Bi14PdBr16 (P-1): calculated and measured properties

Volume
- calculated, r²SCAN+rVV10: 34.45 Å³/atom
- measured: 35.04 Å³/atom (diffraction)